First-principles data

Formula & Symmetry & Case & Functional & Remark & Volume [A^3/atom] & observed \\
\hline
GeH4 & I-43m & - & optB88-vdW & - & 14.3 & - \\
palladium nickel boride (PdNi5B2) & Immm & - & hybrid DFT (HSE06) & - & 10.1 & - \\
lanthanum manganese cobalt phosphide (La2MnCo3P4) & P-4m2 & - & DFT (r2SCAN) & - & 15.1 & - \\
Ca8Te3SeH8 & C2/m & - & DFT (PBEsol) & - & 17.8 & - \\
C16H10ZnN4O2 & P-1 & -1.2% [100] uniaxial strain & SevenNet-l3i5+D3(BJ) (machine-learned potential) & - & 9.3 & - \\
W2MnPtNi2 & P4mm & - & DFT (PBEsol) & - & 13.2 & - \\
RhBiSe & P213 & +3% biaxial strain in the (111) plane & DFT (r2SCAN) & - & 22.0 & - \\
Ni3CuAl2 intermetallic & P3m1 & biaxially strained by +1.2% in the (11-20) plane & EAM (force field) & doubtful: it relaxed to a cell whose proportions differ from the given one's by over 8% & 13.0 & - \\
K4Cd4As2BiSb & I4mm & - & DFT (PBEsol) & - & 29.4 & - \\
calcium ruthenium oxide (CaRuO4) & I41/amd & - & DFT (PBEsol) & - & 14.6 & - \\
Fe3MnNi8 intermetallic & C2/m & - & MEAM (force field) & - & 11.3 & - \\
L21 Ni2CuSn & - & - & DFT (LDA) & - & 12.5 & volume = 13.05 Å³/atom (diffraction) \\
Ge4Si5C3 & P3m1 & biaxially strained by -0.8% in the (0001) plane & MACE-MPA-0 (machine-learned potential) & - & 15.7 & - \\
Sr5N2Se2 & C2/m & biaxially strained by -1.5% in the (001) plane & hybrid DFT (HSE06) & - & 26.0 & - \\
Cr3Al4 & I4/mmm & - & DFT (PBEsol) & - & 13.2 & - \\
Co3Ga intermetallic & Fm-3m & - & DFT (PBEsol) & - & 11.0 & - \\